Simulation summary

We ran HSE on the magnesium zinc oxide Mg5ZnO6 (space group P-3m1, no. 164) ((0001) in-plane biaxial strain of +2.25%, no out-of-plane cell relaxation) and found that its calculated minimum direct band gap is 5.059 eV.

We ran DD-r2SCANH on IBr (space group P21/c) (at 1 GPa) and found that its calculated minimum direct band gap is 2.099 eV.

We ran HSEsol on the yttrium gallium telluride YGaTe2 (space group Amm2, no. 38) and found that its calculated minimum direct band gap is 0.544 eV.

We ran r2SCAN+D3(BJ) on C6H4ClNO2 (space group P1, no. 1) (under 2 GPa pressure) and found that its calculated minimum direct band gap is 3.536 eV.

We ran r2SCANh on CsRbKSb (space group F-43m) and found that its calculated minimum direct band gap is 1.874 eV.

When BrCsLi2Te (space group I4mm, no. 107) (in the CsLi2TeCl lattice) is calculated with HSE, the calculated minimum direct band gap is 3.633 eV.

We ran GLLB-SC on ordered AlP0.5As0.5 (space group P-4m2, no. 115) (-1.2% uniaxial deformation along [001]) and found that its calculated minimum direct band gap is 2.407 eV.

We ran HISS+SOC on 15R-ZnS (space group R3m) and found that its calculated minimum direct band gap is 3.954 eV. Experiment gives ZnS (zincblende, F-43m) a band gap of 3.68 eV (300 K).

When CHgN2 (space group I-42d, no. 122) is calculated with HSE, the calculated minimum direct band gap is 3.707 eV.

When Se5Te2Zn7 (space group R3m, no. 160) is calculated with GGA-PBEsol, the calculated minimum direct band gap is 0.474 eV.

When CH2N4 (space group P1, no. 1) (under 4 GPa pressure) is calculated with HSE06+D3(BJ), the calculated minimum direct band gap is 6.898 eV.

When ordered Zn0.5Cd0.25Hg0.25S0.75Se0.25 (space group Pm, no. 6) ((001) in-plane biaxial strain of +2.4%, no out-of-plane cell relaxation) is calculated with GW (G0W0 from HSE06), the calculated minimum direct band gap is 1.710 eV.

When the potassium silver fluoride KAgF2 (space group R-3m, no. 166) is calculated with HSE, the calculated minimum direct band gap is 5.328 eV.

We ran HSE on GeMg2O4 (space group Imma, no. 74) and found that its calculated minimum direct band gap is 4.893 eV. In the lab, GeMg2O4 (spinel, Fd-3m) shows an optical gap of 5.1 eV (film, spectroscopic ellipsometry).

When ordered Cs0.75Rb0.25AsH (space group P1, no. 1) (under 3 GPa pressure) is calculated with DD-RSH-CAM+SOC, the calculated minimum direct band gap is 1.586 eV.

When kesterite Ag2ZnGeS4 (space group I-4) is calculated with HSE12, the calculated minimum direct band gap is 2.517 eV. In experiments on Ag2ZnGeS4 (tetragonal, I-42m), the band gap is 2.5 eV.

When Ge2Si3Sn (space group I-4m2, no. 119) (+1.2% uniaxial deformation along [001]) is calculated with rSCAN, the calculated minimum direct band gap is 0.442 eV.

When wurtzite CdTe is calculated with GLLB-SC, the calculated minimum direct band gap is 1.379 eV. As measured, CdTe (P63mc) has a band gap of 1.47 eV (film, UV-Vis absorption).

When Cd4HgSSe4 (space group R3m) is calculated with MN15, the calculated minimum direct band gap is 2.029 eV.

We ran HSE06+D3 on Br2HY (space group P63/mmc, no. 194) (-2.4% (0001) biaxial strain) and found that its calculated minimum direct band gap is 4.832 eV, its E_strain is 10.38 meV atom⁻¹ and its mean in-plane stress (negative in compression) is -3.137 GPa.

When ordered MgZn0.5Cd0.5PtO4 (space group Imm2, no. 44) (-0.5% uniaxial deformation along [010]) is calculated with DD-RSH-CAM, the calculated minimum direct band gap is 3.995 eV.

We ran HSE on the magnesium zinc oxide Mg2ZnO3 (space group I4/mmm, no. 139) (+1.6% uniaxial deformation along [001]) and found that its calculated minimum direct band gap is 5.080 eV.

When ZnTa2O6 (space group P42/mnm) (+3% uniaxial strain along [001], other dimensions held) is calculated with HSE, the calculated minimum direct band gap is 4.379 eV. Experiment gives unstrained ZnTa2O6 (Pbcn) a band gap of 4.36 eV.

We ran HISS on O4TeZn (space group P2/c, no. 13) and found that its calculated minimum direct band gap is 4.535 eV.

When the hafnium tin oxide HfSnO4 (space group Cmmm, no. 65) (-1.5% (001) biaxial strain) is calculated with LDA (VWN), the calculated minimum direct band gap is 2.376 eV.

We ran HSE06+D3(BJ) on Br4C6O6Ru2 (space group C2/m, no. 12) (under 1 GPa pressure) and found that its calculated minimum direct band gap is 3.536 eV.

When ordered WSe1.5Te0.5 (space group P3m1, no. 156) (-3% (0001) biaxial strain) is calculated with GLLB-SC, the calculated minimum direct band gap is 1.802 eV.

We ran HSE12+SOC on the barium cadmium selenide BaCdSe2 (space group P63/mmc, no. 194) and found that its calculated minimum direct band gap is 2.195 eV, its direction-averaged hole mass mh (harmonic mean) is 0.397 m₀, its Voigt–Reuss–Hill shear modulus is 15.45 GPa, its Young's modulus (Voigt–Reuss–Hill average) is 42.05 GPa, its C11 is 68.12 GPa and its C12 is 48.03 GPa.

When the magnesium telluride MgTe (space group F-43m, no. 216) (+0.8% (001) biaxial strain) is calculated with DSH, the calculated minimum direct band gap is 3.677 eV. Experimentally, unstrained MgTe (F-43m) has a band gap of 3.6 eV.

We ran HSE on CdO6PbSb2 (space group R3, no. 146) and found that its calculated minimum direct band gap is 2.607 eV.

We ran HSE on CaCO3 (space group Imm2) and found that its calculated minimum direct band gap is 7.021 eV.

When InAl2P2N (space group Imm2) is calculated with HSE, the calculated minimum direct band gap is 1.810 eV.